Formula	Space group	System	Theory	Remark	Result	measured
In4AlGa3N7P	Pm	+1.5% biaxial strain in the (001) plane	PET-MAD-S 1.6 (machine-learned potential)	-	average volume per atom 14 Å^3/atom	-
ordered GeS0.5Se0.5	No. 31	biaxially strained by +1.6% in the (010) plane	DFT-LDA	-	hole effective mass (harmonic mean over directions) 0.399 m₀	-
antiperovskite Sr3PbO	No. 221	-	rSCAN	-	longitudinal wave velocity of the polycrystalline aggregate 4.010 km s⁻¹; transverse sound velocity v_t of the polycrystalline aggregate 2.483 km s⁻¹; Debye temperature Θ_D from the average sound velocity 269.5 K	-
AlGaPN	No. 6	-	MACE-MPA-0 (machine-learned potential)	-	Debye temperature Θ_D from the average sound velocity 495.1 K	-
AgCuCl2	No. 156	biaxially strained by +1.2% in the (0001) plane	DFT (PBE)	-	E(ε) − E(0) 0.616 meV per atom; half-trace of the in-plane stress tensor (compression negative) 0.441 GPa	-
W3GeSi5	No. 8	-	DFT (r2SCAN)	-	formation energy from the elements -0.2 eV atom⁻¹	-
Cs2LiIrC6N6	No. 225	biaxially strained by +1.2% in the (001) plane	DFT-LDA	-	average volume per atom 18 Å^3/atom	unstrained Cs2LiIrC6N6 (Fm-3m): volume 19.25 Å³/atom (diffraction)
L10 TiGa	-	biaxially strained by -1.2% in the (001) plane	DFT (PBEsol)	-	electronic density of states near the Fermi level (within about 0.2 eV) 0.699 states/eV per atom; mean Fermi speed 4.198 10⁵ m/s; E(ε) − E(0) 3.186 meV per atom	-
HfZrO4	Pmmn	+1% biaxial strain in the (001) plane	DFT (PBEsol)	-	average volume per atom 11 Å^3/atom	-
ordered BaZr0.5Ti0.5O3	No. 225	under 6 GPa pressure	DFT (PBEsol)	-	computed smallest direct gap 2.441 eV	-
FeSi-type manganese monosilicide	-	biaxially strained by +3% in the (111) plane	AM05	-	total magnetic moment per atom 0.5 μB per atom	unstrained MnSi (cubic B20, P213): saturation moment per atom 0.2 μB (single crystal, SQUID magnetometry)
Cr3CoPdNi	No. 99	-	optB88-vdW	doubtful	total magnetic moment per atom 0.8 μB per atom	-
Ti2Ag	No. 139	+3% [110] uniaxial strain, lateral dimensions fixed	DFT-LDA	-	lowest q = 0 optical phonon frequency ν_opt (minus sign if imaginary) 123.8 1/cm	-
ordered In0.5Sc0.5N	No. 156	-	DFT (PBEsol)	-	elastic stiffness constant C33 157.6 GPa; elastic stiffness constant C44 48.32 GPa	-
Ru2PtNi	No. 156	under biaxial strain of -1.5% in the (0001) plane, other dimensions fixed	DFT-LDA	doubtful: the k-mesh, or the interpolation on it, may be too coarse	electronic density of states near the Fermi level (within about 0.2 eV) 1.257 states/eV per atom	-
ordered Cd0.5Zn0.5S0.5Se0.5	No. 156	biaxially strained by -2.25% in the (0001) plane	DFT-LDA	-	average volume per atom 22 Å^3/atom	-
ordered Hf0.25Zr0.75O2	No. 115	biaxially strained by -1.5% in the (001) plane	DFT (PBE)	-	E(ε) − E(0) 9.087 meV per atom; half-trace of the in-plane stress tensor (compression negative) -8.404 GPa	-
TlInNP	No. 160	under 1.5 GPa pressure	PBE+D3(BJ)	-	electronic density of states at the Fermi level N(E_F) 0.191 states/eV per atom	-
2H-CuGaO2	P63/mmc	+1% biaxial strain in the (0001) plane	RPBE	-	computed smallest direct gap 1.731 eV	unstrained CuGaO2 (Pna21): band gap 1.47 eV (powder, diffuse reflectance absorption edge)
TaWCN	P3m1	-	optB88-vdW	-	electronic density of states at the Fermi level N(E_F) 0.192 states/eV per atom	-
In3Cu5O4	No. 6	under 6 GPa pressure	DFT (PBE)	-	electronic density of states near the Fermi level (within about 0.4 eV) 0.191 states/eV per atom	-
BiSbTe3	-	sheet	PET-MAD-S 1.6 (machine-learned potential)	-	formation energy from the elements -0.2 eV atom⁻¹	-
Ta2O4S	C2/m	at 6 GPa	DFT (PBE)	-	average volume per atom 20 Å^3/atom	-
BaPbF4	No. 129	-	rev-vdW-DF2	-	computed energy band gap 4.2 eV	-